formula & symmetry & system & measured & method & remark & result \\
\hline
silicon carbide (SiC) & Imm2 & - & SiC (6H, P63mc): density = 3.21 g/cm³ & PBEsol & - & volumetric mass density 2.874 g/cm³; mean distance to the closest neighbouring atom 1.732 Å; a-axis lattice constant 3.158 Å; b lattice parameter 10.68 Å; c-axis length 5.496 Å; d_avg (C site to first-shell neighbours) 2.433 Å \\
CsCuAlF6 & C2 & - & - & PBEsol & - & heat of formation -2.73 eV atom⁻¹ \\
KTlCu2Br4 & I222 & - & - & HSE06 & - & effective mass of electrons 0.57 m₀ \\
Al2AsSb & R3m & +2% uniaxial strain along [0001] & - & MACE-MPA-0 (machine-learned potential) & - & total energy per atom referenced to zero strain 2.971 meV per atom; σ_uniaxial (tensile > 0) 1.794 GPa \\
ScPOTeSe2 & P1 & lattice parameters set to AlPOTeSe2 values & - & PBEsol & doubtful & mean electronic dielectric constant ε∞ 9.061; long-wavelength index of refraction (isotropic average) 3.010 \\
Co3Ag2Ni3 & P3m1 & - & - & r²SCAN+rVV10 & - & electronic density of states near the Fermi level (within about 0.2 eV) 0.915 states/eV per atom; spin polarization around the Fermi energy -69.73 %; highest spin moment of any atom 2.063 μ_B \\
Tl2Ga2S3Te & P3m1 & - & - & rVV10 & - & Hill-averaged shear modulus GH 13.07 GPa; VRH Young's modulus 34.03 GPa; elastic modulus C11 60.78 GPa; elastic modulus C12 19.23 GPa; elastic modulus C13 15.12 GPa \\
Ir2SnPb3 & Pn-3m & under +4.5% shear between [001] and [110] & - & r²SCAN & doubtful & total energy per atom referenced to zero strain 1.752 meV per atom \\
Cs2CaSe2 & Ibam & - & - & PET-OMAD-S (machine-learned potential) & without LO-TO splitting & highest Γ-point phonon frequency 271 1/cm \\
SrCuTeF & P4/nmm & +1.2% uniaxial strain parallel to [100] & - & PBEsol & - & mean electronic dielectric constant ε∞ 6.933; long-wavelength index of refraction (isotropic average) 2.633 \\
Ga4AlAs4N & P1 & - & - & LDA & - & calculated energy band gap 0.61 eV \\
Sr3CaZn2 & P4/mmm & - & - & BEEF-vdW & - & heat of formation -0.16 eV atom⁻¹ \\
Hf3MoGa2 & P2/m & - & - & PBEsol & - & mean atomic volume 17.7 Å³/atom \\
RbIO3 & Pmn21 & - & RbIO3 (R3m): optical gap = 4.0 eV (at an unstated temperature) & GW (G0W0 from r²SCAN) & - & calculated min. direct gap 3.953 eV; median photon energy hν for optical transitions 8.721 eV \\
ThTlInF6 & P-6 & -1.5% biaxial strain in the (0001) plane & - & DD-PBE0 & - & calculated min. direct gap 4.281 eV \\
ZnAl3 & Cmmm & - & - & HSE06 & without LO-TO splitting & highest Γ-point phonon frequency 336 1/cm \\